In2Ga2AlAs5 in R3m; PET-OMAD-S (machine-learned potential); formation energy: -0.26 eV/atom
ordered InP0.5Sb0.5 in P3m1; GGA-PBEsol; density of states within about 0.4 eV of the Fermi level: 0.075 states/eV per atom
WIrO4 in Cmmm; PET-MAD-S 1.6 (machine-learned potential); shear modulus (Hill average): 93.28 GPa; Young's modulus (Hill average): 249.7 GPa
stannite copper cadmium germanium selenide(100), thickness t = 8.6 Å; GGA-PBEsol; surface energy: 0.71 J/m2
cubic silver oxide(111), thickness t = 8.1 Å; LDA; surface energy: 0.73 J/m2
ordered Cd0.5Zn0.5Te in P3m1; HSE06@PBE; calculated band gap: 1.34 eV
Bi2OSe2(100) in P4/nmm, thickness t = 8.1 Å; GGA-PBEsol; mean distance to the nearest neighbour: 2.469 Å; distance between the film's outermost nuclei: 6.560 Å; shortest distance between two atoms: 2.122 Å
Ir4ZnAlB4 in C2/m, (110) surface, 11.3 Å film; r²SCAN; density of states within about 0.2 eV of the Fermi level: 0.444 states/eV per atom
ordered Ga0.5Al0.5As in P3m1, V_Al[0] center (site 2 of 3), 48 atoms per supercell; GGA-PBEsol; mean outward shift of the defect site's first shell of neighbours: -0.178 Å; largest shift of a host atom: 0.237 Å
HfWN2 in P-6m2; vdW-DF-C09; density of states within about 0.4 eV of the Fermi level: 0.285 states/eV per atom
GeBiSbTe4 in R3m, V_Sb[0] center, pure-element reservoirs, 28-atom supercell; LDA (remark: doubtful: it includes the strain energy of another functional's geometry); formation energy: 1.47 eV
beta-Nb2N in P-31m, neutral N vacancy (site 2 of 2), 27-atom cell; GGA-PBEsol; mean outward shift of the defect site's first shell of neighbours: 0.015 Å; largest shift of a host atom: 0.040 Å
InGa4P5 in Imm2, (100) surface, 4.0 Å film; HSE06@PBE; calculated smallest direct gap: 2.600 eV
Al4P2AsSb(11-20) in R3m, thickness t = 4.1 Å; GGA-PBE; surface energy: 0.52 J/m2
GeSb2Te4 (GST124) in R3m, Bi_Sb center (site 2 of 2), 1 of 8 replaced; rev-vdW-DF2; calculated widest gap near the Fermi level: 0.233 eV; calculated gap between filled and empty levels: 0.233 eV
TiAl2, (001) film, about 12 Å thick, with Si for the outermost Al; PW91; calculated band gap: 0.00 eV
TaMoS2Se2 in R3m, neutral Se vacancy (next to 3 Ta), 24-atom cell; optB88-vdW; density of states within about 0.4 eV of the Fermi level: 0.206 states/eV per atom
HfTiO4 in I-4m2, neutral Hf-on-Ti antisite, under -1.6% of biaxial strain in the (001) plane, 30-atom cell; GGA-PBE; calculated widest gap near the Fermi level: 2.639 eV; calculated gap between filled and empty levels: 2.639 eV [observed: HfTiO4 (orthorhombic, Pbcn): optical gap = 3.42 eV (film, as deposited, indirect allowed transition, XPS Hf:Ti 0.48:0.52, optical absorption)]
ordered Bi2S1.5Te1.5 in C2/m, free-standing 2D crystal, 1 ML; PBE+D3(BJ); formation energy: -0.26 eV/atom
SnGe3Se2S2 in Pm; rev-vdW-DF2; energy of mixing from SnGe3Se4 and SnGe3S4 in the Pm structure: -1.286 meV/atom
CdSb (cadmium antimonide) in Pbca, (001)-oriented surface, thickness t = 8.5 Å; WC; calculated band gap: 0.64 eV [observed: bulk CdSb (Pbca): band gap = 0.47 eV (298 K)]
SnSi2Ge3 in I-4m2, (100) surface, 4.0 Å film, hydrogen-capped; HSE06@PBE; calculated smallest direct gap: 2.143 eV
orthorhombic OsB2 in Pmmn; GGA-PBEsol; lattice constant a: 2.866 Å; lattice constant b: 4.679 Å; lattice constant c: 4.070 Å [observed: a = 4.684, b = 2.871, c = 4.075 Å (on the paper's own axes)]
RbLiCu2Te2 in P-3m1, Te_Cu[0] center, pure-element reservoirs, 24-atom supercell; PBE+D3(BJ) (remark: doubtful: it includes the strain energy of another functional's geometry); formation energy: 1.14 eV
W3MoSTe7 in Pm; PBE+rVV10L (remark: doubtful: it includes the strain energy of another functional's geometry); formation energy: -0.14 eV/atom
PdAg3, film, in (100) orientation,, approx. thickness 10 Å, Ni instead of the outermost Pd; GGA-PBE (remark: doubtful); density of states within about 0.2 eV of the Fermi level: 0.460 states/eV per atom
WMo2S2Se4, free-standing 2D crystal; LDA; electron affinity: 4.21 eV
Pt6InSb in P4/mmm, V_Sb[0] center, pure-element reservoirs, 32-atom supercell; GGA-PBEsol (remark: doubtful: it includes the strain energy of another functional's geometry); formation energy: 2.82 eV
Ru2CoCu(110) in Pmmm, thickness t = 6.3 Å; GGA-PBEsol (remark: doubtful); surface energy: 2.25 J/m2
cotunnite-type calcium hydride(010) in Pnma, thickness t = 7.1 Å; RPBE; electron affinity: 1.14 eV
ZrTiS2Se2 in Pm; GGA-PBE (remark: doubtful: it includes the strain energy of another functional's geometry); formation energy: -1.29 eV/atom
Ti2NbVSi8 in Pmm2; revPBE; density of states within about 0.4 eV of the Fermi level: 0.430 states/eV per atom